First-principles data

formula, symmetry, system, functional, remark, result, experiment
InB3N2As2, Pmm2, -, rVV10, -, atomic volume 15.3 Å3/atom, -
FeNbTe4, Pm, "(001) plane strained biaxially by +3%, remaining dimensions unchanged", rev-vdW-DF2, -, "electronic density of states near the Fermi level (within about 0.4 eV) 0.759 states/eV per atom; average in-plane normal stress (+ tensile, − compressive) 3.357 GPa", -
cubic magnesium stannide, -, at the lattice parameters of Mg2Pb, GGA-PBEsol, -, K0 37 GPa, unstrained Mg2Sn (Fm-3m): bulk modulus = 41.3 GPa (Voigt average from measured stiffnesses)
BaPbZr2O6, Pmm2, at 2.5 GPa, SCAN, -, computed direct band gap 3.920 eV, -
ReWSe4, -, sheet, WC, -, workfunction 4.77 eV, -
PbSi2CGe2, Cm, -, r²SCAN, -, formation energy per atom 0.34 eV/atom, -
CaRuO3, I4/mcm, on the lattice of SrRuO3, GGA-PBEsol, -, mean nearest-neighbour (NN) spacing 2.081 Å; average distance from the Ca site to its 12 nearest neighbors 2.777 Å, -
HfTiSi4, F222, +1% uniaxial strain along [001], GGA-PBE, -, electronic density of states near the Fermi level (within about 0.2 eV) 0.352 states/eV per atom; E_strain 1.702 meV atom⁻¹; longitudinal stress in uniaxial tension (+) or compression (−) 3.544 GPa, -
CuBiO2, Pnma, -, HSE06+D3(BJ), -, computed Eg 1.53 eV, -
SrAgSH, P4/nmm, at the lattice parameters of SrAgSF, r²SCAN, -, average electron effective mass 0.30 m₀, -
ordered Sn0.75Si0.25O2, Cmmm, -, GGA-PBE, -, cell length a 6.595 Å; length of lattice vector b 6.614 Å; c-axis length 6.214 Å; ρ_calc 6.275 g cm⁻³; mean nearest-neighbour (NN) spacing 1.929 Å; minimum first-shell distance around Sn 2.032 Å, -
calcium hexaboride, Pm-3m, -, MACE-MPA-0 (machine-learned potential), -, arithmetic mean of the Voigt and Reuss shear moduli 56.55 GPa; Hill-averaged Young's modulus 150.6 GPa; C11 342.8 GPa; C12 51.46 GPa; C44 26.27 GPa, Young's modulus = 451 GPa (298 K)
NiCuSe2S2, P2/m, -, GGA-PBE, doubtful: it includes the strain energy of another functional's geometry, formation energy per atom -0.13 eV/atom, -
ordered Co3Ga0.5Al0.5, P4/mmm, pressure: 1.5 GPa, GGA-PBEsol, -, cell length a 3.518 Å; c-axis length 7.059 Å; ρ_calc 8.557 g cm⁻³; mean nearest-neighbour (NN) spacing 2.488 Å; average distance from the Co site to its 12 nearest neighbors 2.491 Å, -
karrooite (magnesium dititanate), Cmcm, -, rigid-ion Morse (force field), -, atomic volume 11.7 Å3/atom, volume = 11.37 Å³/atom (diffraction)
In2Ga3As5, C2, "-3.6% uniaxial strain along [100], other dimensions held", GGA-PBEsol, doubtful: the gap is so narrow that the bands may be crossed or inverted, computed direct band gap 0.091 eV, "Ga0.6In0.4As (alloy, F-43m): band gap = 0.9 eV (polycrystal, direct, n-type, extrapolated to 0 K, optical absorption)"
M'-YTaO4, P2/c, -0.75% biaxial strain in the (001) plane, HSE, -, computed Eg 5.60 eV, "unstrained YTaO4 (P2/c): band gap = 5.1 eV (powder, absorption edge and luminescence excitation)"
gamma-InSe, R3m, -, PBE+D3(BJ), doubtful: the gap is so narrow that the bands may be inverted, direction-averaged hole mass mh (harmonic mean) 0.101 m₀, "hole mass = 0.73 m_e (3-layer polytype, in the basal plane, photoluminescence of acceptor levels)"
cubic double perovskite Ba2BiTaO6, -, -, RPBE, -, computed direct band gap 2.610 eV, "Ba2BiTaO6 (R-3): band gap = 3.2 eV (film, 40 nm, optical absorption)"
rock salt vanadium monoxide, Fm-3m, (110)-plane biaxial strain: -3%, GGA-PBEsol, -, total magnetic moment per atom 0.00 Bohr magnetons per atom, -
CoPd, Pm-3m, -, GGA-PBE, -, electronic density of states near the Fermi level (within about 0.2 eV) 1.611 states/eV per atom; Fermi velocity averaged over the Fermi surface 2.432 10⁵ m/s; spin polarisation of the electronic states near the Fermi level -87.95 %; maximum local spin moment 2.027 μ_B; relative energy vs. the P3m1 polymorph 121.7 meV atom⁻¹, "CoPd (alloy, Fm-3m): ordered moment = 2 μB (for Co, neutron diffuse scattering)"
Ti4TaGa4Al, C2/m, "+2% uniaxial strain along [001], other dimensions held", SevenNet-l3i5 (machine-learned potential), -, E_strain 2.833 meV atom⁻¹; longitudinal stress in uniaxial tension (+) or compression (−) 2.714 GPa, -
W2Al, P42/mnm, (110)-plane biaxial strain: -0.5%, EAM (force field), -, atomic volume 16.4 Å3/atom, -
ReSb4, P-1, -, PET-OMat-S (machine-learned potential), -, atomic volume 27.1 Å3/atom, -